With HSE12s, we obtain for a neutral missing Sr atom in Sr2Au3Ga6 in P31m (33-atom cell) a DOS within ~0.4 eV of EF of 0.362 states/eV per atom. Calculations on the (1 1 1) surface of Mn3Rh in Pm-3m (4.1 Å film) with HISS yield a calculated bandgap of 0.0 eV. With PBEsol, we obtain for Ta3VCr2Co2 in I4mm a B0 of 241 GPa. With HSE06, we obtain for Y2CF2 in P-3m1 a lattice parameter a of 3.652 Å, a lattice constant c of 6.363 Å, a crystal density of 5.146 g/cm3, a mean NN distance of 2.403 Å and a shortest nearest-neighbor distance of 2.379 Å. As measured, it has a = 3.665, c = 6.297 Å (300 K, powder XRD). Calculations on a neutral missing As atom (site 3 of 3) in Ga3Al4As7 in R3 (28-atom cell, from the pure elements) with MS0 (remark: doubtful: it includes the strain energy of another functional's geometry) yield a defect formation energy of 4.7 eV. With HSE06, we obtain for the (11-20) surface of Ti2In in P6_3/mmc (9.4 Å film) a DOS within ~0.2 eV of EF of 0.788 states/eV per atom. With r2SCAN, we obtain for MgScAu2Si2 in Amm2 a DOS within ~0.4 eV of EF of 0.296 states/eV per atom. Calculations on the (11-20) surface of InAl3PAs3 in P3m1 (8.1 Å film) with HSE06 yield a calculated bandgap of 2.3 eV. With LAK, we obtain for a neutral Ti interstitial in ordered Hf0.75Ti0.25O2 in P-43m (24-atom cell, from the pure elements) (remark: doubtful: it includes the strain energy of another functional's geometry) a defect formation energy of 3.2 eV. Calculations on the (11-20) surface of α-diiron trioxide in R-3c (9.4 Å film) with r2SCAN yield a highest spin moment of any atom of 4.000 μ_B. With r2SCAN, we obtain for Fe incorporated on the Pt sublattice (site 2 of 5) in CrPt12Pd3 in P4/mmm (8.33% Fe) a DOS within ~0.4 eV of EF of 1.018 states/eV per atom, a spin polarization near EF of 9.44 %, a total spin magnetic moment of the cell of 9.105 μ_B and a highest spin moment of any atom of 3.585 μ_B. With r2SCAN, we obtain for a neutral O vacancy (site 5 of 5) in PbGe4O9 in C2 (28-atom cell, from the pure elements) a defect formation energy of 3.9 eV. With r2SCAN, we obtain for O incorporated on the N sublattice (site 2 of 4) in Ta2WMo3N4 in P4mm (1 in 16) an energy of substitution of -0.7 eV. Calculations on a neutral missing Zr atom in ZrTaSi in P4/nmm (24-atom cell, from the pure elements) with HSE06 (remark: doubtful: it includes the strain energy of another functional's geometry) yield a defect formation energy of 5.3 eV. With B3LYP, we obtain for Mg3ZnBi2Sb2N8 in P1 a calculated bandgap of 2.1 eV. Calculations on Nb incorporated on the Hf sublattice in C14 HfFe2 (1 in 12) with PBEsol yield an energy of substitution of 0.6 eV. Calculations on a thin film exposing the (10-10) face of GdPdSb (about 8 Å thick) with PBEsol yield a DOS within ~0.2 eV of EF of 0.261 states/eV per atom, a spin polarization near EF of 39.40 % and a highest spin moment of any atom of 6.965 μ_B. With EAM (force field), we obtain for the (1 0 0) surface of B19 TiPd in Pmma (11.3 Å film) an E_surf of 1.4 J m-2. With HSE06, we obtain for BeZn4Se3Te2 in Imm2 a lattice parameter a of 4.075 Å, a b of 4.088 Å, a lattice constant c of 28.93 Å, a crystal density of 5.256 g/cm3, a mean NN distance of 2.475 Å and a shortest nearest-neighbor distance of 2.343 Å. Calculations on the (0 0 1) surface of clinopyroxene NaFeGe2O6 (10.5 Å film) with r2SCAN (remark: not the ground state) yield a highest spin moment of any atom of 3.978 μ_B. With GAM, we obtain for B incorporated on the Ga sublattice (next to 4 Sb) in InGa3P2Sb2 in P-4m2 (1 in 12) an energy of substitution of 1.8 eV. With MS-PBEl, we obtain for Ni9InSb2 in P4/mmm a DOS within ~0.4 eV of EF of 0.693 states/eV per atom. With r2SCAN+SOC, we obtain for Zr2TaRh in P4/mmm a DOS within ~0.4 eV of EF of 0.835 states/eV per atom. With WC, we obtain for Ti substituting for Cd in stannite Cu2CdSnS4 in I-42m (1 in 4) (remark: doubtful) a total spin magnetic moment of the cell of 0.327 μ_B and a highest spin moment of any atom of 0.136 μ_B. With r2SCAN, we obtain for GaAl4As4Sb in I-4m2 a calculated direct band gap of 1.276 eV. With PBEsol, we obtain for the (1 0 0) surface of Mg5In2Ga in I4/mmm (11.1 Å film) a calculated bandgap of 0.0 eV. Calculations on Mn6CoPt in P4/mmm with PBEsol (remark: doubtful) yield a DOS within ~0.4 eV of EF of 0.871 states/eV per atom, a spin polarization near EF of -6.31 % and a highest spin moment of any atom of 2.588 μ_B. With PBEsol, we obtain for K4Au2PSb in Amm2 a calculated bandgap of 0.9 eV. With M05-2X, we obtain for Cr2Ag2SbS6 in C2/m a highest spin moment of any atom of 3.133 μ_B. With HSE06, we obtain for Au substituting for Pt in PtPdSn4 in P4/mmm (1 in 4) an energy of substitution of 1.4 eV. With MACE-MPA-0 (machine-learned potential), we obtain for the (0 0 1) surface of BaNiSb in P2_13 (10.2 Å film) an E_surf of 0.6 J m-2. With r2SCAN, we obtain for Cd4HgSeTe4 in Imm2 a B0 of 42 GPa.